Cs2CuF4 [No. 139] by DFT (PBEsol) -> lattice constant a 4.268 Å, c 14.18 Å, density 5.210 g cm⁻³, mean nearest-neighbour (NN) spacing 2.287 Å [expt.: a = 4.408, c = 14.03 Å (K2NiF4 type)]
BiSe [P21/c] by DFT-LDA -> electronic density of states near the Fermi level (within about 0.2 eV) 0.379 states/eV per atom
ordered Cd0.5Mg0.5Ga2O4 [No. 216], (001) biaxial strain, ε∥ = +2%, ε⊥ = 0 by PBE+D3 (remark: doubtful) -> hole conductivity effective mass (directional harmonic mean) 1.002 mₑ
GeO2 [P6422] by MACE-MPA-0+D3(BJ) (machine-learned potential) -> cell volume per atom 16.5 Å3/atom [expt.: GeO2 (P42/mnm): volume 9.26 Å³/atom (diffraction)]
PdTe2 [No. 164] by r²SCAN+rVV10 -> cell volume per atom 24.6 Å3/atom [expt.: volume 23.90 Å³/atom (113 K, diffraction)]
C5Si9 [No. 160] by MACE-MPA-0 (machine-learned potential) -> cell volume per atom 12.4 Å3/atom
TaMoS2Se2 [No. 187], +3% biaxial strain parallel to (0001) by DFT-LDA -> calculated band gap 0.00 eV
MnFe2Pd4Pt5 [Pmm2] by SevenNet-l3i5 (machine-learned potential) -> cell volume per atom 14.9 Å3/atom
W3GeSi5 [No. 8], +4.5% shear, axes [001] and [010] by rSCAN (remark: doubtful) -> electronic density of states near the Fermi level (within about 0.2 eV) 0.086 states/eV per atom
ordered Cd0.25Zn0.75Se [No. 156] by DFT (PBE) -> GH 22.27 GPa, Hill Young's modulus EH 58.54 GPa, single-crystal elastic constant C11 82.12 GPa, single-crystal elastic constant C12 39.18 GPa, single-crystal elastic constant C13 32.32 GPa
Ge2COS [No. 9], +1.5% biaxial strain parallel to (001) by DFT (PBE) -> longest center-to-vertex distance in the C coordination polyhedron 1.894 Å, strain component in the direction normal to (001) -0.301 %
CaBi2SnO6 [R-3] by DFT (PBE) -> ΔHf -1.71 eV/atom
NaCl-type NaBr by PBEsol+SOC -> CBM effective mass 0.31 mₑ
WC [No. 160], (0001) biaxial strain, ε∥ = -3.6%, ε⊥ = 0 by rev-vdW-DF2 -> electronic density of states near the Fermi level (within about 0.2 eV) 0.368 states/eV per atom, mean Fermi velocity ⟨vF⟩ 4.729 10⁵ m/s, strain energy Es 80.89 meV atom⁻¹, direction-averaged in-plane stress σip (positive for tension) -37.44 GPa
MoMn [P4/mmm] by DFT (PBEsol) -> electronic density of states near the Fermi level (within about 0.4 eV) 1.308 states/eV per atom, maximum atom-resolved spin moment 0.867 μ_B
CuCrS2 [No. 160], +2% biaxial strain parallel to (0001) by DFT-LDA -> magnetic moment 0.75 Bohr magnetons per atom